{"formula": "Hg₂B₂O₅", "sg": "P1̄", "xc": "HSE06", "theoretical least direct gap [eV]": 4.08}
{"formula": "AgAs₂O₆", "sg": "C2/m", "xc": "HSE06", "largest atomic moment [μB]": 0.57, "magnetisation [T]": 0.00, "lead of parallel spins over the best other order [meV per magnetic atom]": -28}
{"formula": "LiCrVSe3", "sg": "R-3", "case": "transition: Curie", "xc": "r2SCAN+rVV10 fit to orders", "Curie-Weiss temperature by the fit to orders [K]": -155}
{"formula": "dititanium monoxide", "sg": "I4₁/amd", "xc": "r2SCAN", "density [g/cm³]": 5.05, "cohesive energy [eV/atom]": 5.96, "states at Fermi level [per eV per atom]": 0.53, "experimental value": "Ti2O (hexagonal, P-3m1): density 5 g/cm³ (X-ray density)"}
{"formula": "CuTa₃Se₆", "sg": "P6̄2m", "xc": "r2SCAN", "formation energy [eV/atom]": -0.77}
{"formula": "MgTi₂B₂O", "sg": "Cmmm", "xc": "PBE", "density [g/cm³]": 4.06, "energy above competing phases [meV/atom]": 204, "cohesive energy [eV/atom]": 5.87, "states at Fermi level [per eV per atom]": 0.48}
{"formula": "CrMnSb", "sg": "P4₂/mmc", "xc": "r2SCAN", "density [g/cm³]": 5.83, "energy above competing phases [meV/atom]": 147, "cohesive energy [eV/atom]": 3.10}
{"formula": "MnFe₂Se₄", "sg": "I4̄2m", "xc": "HSE06", "theoretical least direct gap [eV]": 1.67}
{"formula": "EuRhB", "sg": "P4/nmm", "xc": "r2SCAN", "largest atomic moment [μB]": 6.94, "magnetisation [T]": 0.00, "size of the spin polarisation at Fermi level [%]": 0.0, "lead of parallel spins over the best other order [meV per magnetic atom]": -4}
{"formula": "cryolite-type Na3DyCl6", "sg": "P21/c", "xc": "PBE", "volume [Å³/atom]": 26.3, "experimental value": "volume 25.48 Å³/atom (293 K, diffraction)"}
{"formula": "zircon-type lutetium orthophosphate", "sg": "I4₁/amd", "xc": "r2SCAN", "formation energy [eV/atom]": -3.26, "experimental value": "formation enthalpy -1956 kJ/mol (powder, 298.15 K, oxide-melt solution calorimetry)"}
{"formula": "Ca2ZnAl3", "sg": "P63/mmc", "xc": "r2SCAN", "density [g/cm³]": 3.02, "energy above competing phases [meV/atom]": 25, "cohesive energy [eV/atom]": 3.06, "states at Fermi level [per eV per atom]": 0.59}
{"formula": "Ca₃MgPb₂", "sg": "I4̄2d", "xc": "r2SCAN", "volume [Å³/atom]": 33.9}
{"formula": "Li2CaZrO4", "sg": "I-4m2", "xc": "HSE06", "formation energy [eV/atom]": -2.84}
{"formula": "Mg₄Co₅Si₃", "sg": "Amm2", "xc": "r2SCAN", "net magnetic moment [μB/atom]": 0.23}
{"formula": "RaPa₂O₆", "sg": "P4/mmm", "xc": "HSE06", "theoretical band gap [eV]": 4.89}